Formula	Space group	System	experiment	Functional	Remark	Result
Ga2NbTa2	P4/mbm	-	-	HSEsol	-	volume 16.2 Å³/atom
CuNCO	P2_1/m	-	-	evGW@r²SCAN	-	computed band gap 5.54 eV
CoPtMo	P2_1/m	-	-	MACE-MPA-0 (machine-learned potential)	-	volume 13.8 Å³/atom
Al2Ga3AsNP3	C222_1	+1% isotropic strain within the (001) plane	-	r2SCAN	-	volume 18.6 Å³/atom
Bi3SbV4O16	P2	-0.8% isotropic strain within the (100) plane	-	r2SCAN	-	electron effective mass 1.53 m_e
CO2	R-3c	-	-	TASK	doubtful	hole mass (harmonic mean over directions) 5.782 m_e
Ta2O5	C2/m	under uniaxial strain of +2.4% in the [100] direction, other dimensions fixed	-	r2SCAN	-	mean distance to the nearest neighbour 1.880 Å; shortest distance from Ta to its first shell of neighbours 1.852 Å; longest distance from Ta to its first shell of neighbours 2.113 Å
TaRh6Al5	Cmmm	-	-	MACE-MPA-0 (machine-learned potential)	-	lowest optical phonon at the zone centre (negative if imaginary) 83.04 cm⁻¹
Sn2MgCl6	C2/m	-	-	r²SCAN+rVV10	-	mean distance from the Sn site to its 6 nearest neighbours 2.880 Å
Al2ZnO4 spinel	-	shear strain of +4.5% between the [001] and [110] directions	-	LDA	-	hole mass (harmonic mean over directions) 0.899 m_e
CaIrSiSn	Cmc21	at 2 GPa	-	HISS	doubtful: it relaxed to a cell whose proportions differ from the given one's by over 8%	density of states within about 0.2 eV of the Fermi level 0.148 states/eV per atom
SrBaNH	Cm	-1% isotropic strain within the (010) plane	-	r2SCAN	-	lattice constant a 6.580 Å; lattice constant b 11.48 Å; lattice constant c 6.654 Å; density 4.756 g/cm³; mean distance to the nearest neighbour 2.628 Å; shortest distance from N to its first shell of neighbours 2.552 Å
Co2PtSc	P4/mmm	↑↑↓↓	-	TM	-	magnetic moment 0.00 μB/atom
ZnNiY2O6	C2/m	-	-	HSE06	-	computed band gap 2.38 eV
Ca2BiInS5	Cmc21	at 4 GPa	-	r2SCAN	-	hole mass (harmonic mean over directions) 0.630 m_e
Ni2Sn3	P-3m1	-	-	PET-OMat-S (machine-learned potential)	without LO-TO splitting	highest zone-center phonon 168 cm-1
Hf2S	P6_3/mmc	-	-	PBEsol	-	volume 18.9 Å³/atom
AgC2N3	Pnma	-	volume 14.53 Å³/atom (diffraction)	PET-OMat-S (machine-learned potential)	doubtful: it relaxed to a cell whose proportions differ from the given one's by over 8%	volume 19.7 Å³/atom
Cu5Co3	P4/mmm	-	-	TASK	-	computed band gap 0.00 eV
WFeIr2	P4/mmm	-	-	MACE-MPA-0 (machine-learned potential)	-	lowest optical phonon at the zone centre (negative if imaginary) 100.5 cm⁻¹
Al5Ti4Sc	P4/mmm	-	-	PBEsol	-	formation energy -0.41 eV/atom
Pd3Ba2As3	Immm	-	-	r2SCAN	-	density of states within about 0.4 eV of the Fermi level 0.350 states/eV per atom
HfKS2	R-3m	-	-	PBEsol	-	lowest optical phonon at the zone centre (negative if imaginary) 113.1 cm⁻¹
ε-Co3N	-	-1.5% (11-20) biaxial strain, out-of-plane dimension fixed	-	HSE06	-	density of states within about 0.2 eV of the Fermi level 0.094 states/eV per atom; spin polarisation near the Fermi level 31.18 %; largest spin moment on one atom 1.456 μB
GdTe2	P4/nmm	+1% axial strain in the [001] direction	-	HSE06	-	computed band gap 0.00 eV
AlNiPdHf	F-43m	-	-	HSE06	-	density of states within about 0.2 eV of the Fermi level 0.505 states/eV per atom; mean Fermi velocity 5.103 10⁵ m/s
BaLaMnO4	I4mm	-	-	PBEsol	-	density of states within about 0.2 eV of the Fermi level 0.167 states/eV per atom; spin polarisation near the Fermi level 47.80 %; largest spin moment on one atom 3.486 μB
L12 Pd3V	-	-	-	r²SCAN+SOC	-	largest orbital moment on one atom, in size 0.023 μB
CdSb2	P-3m1	-	-	PET-MAD-S 1.6 (machine-learned potential)	-	bulk modulus 42 GPa
SrSb4O6Br2	I4/mmm	-1.5% isotropic strain within the (001) plane	-	rVV10	-	volume 18.4 Å³/atom
FeSnPb	Ima2	spins ferromagnetic	-	r²SCAN+rVV10	-	magnetic moment 0.90 μB/atom
InGa2Al3N6	P3m1	-	-	PBE0@PBE	-	computed band gap 3.01 eV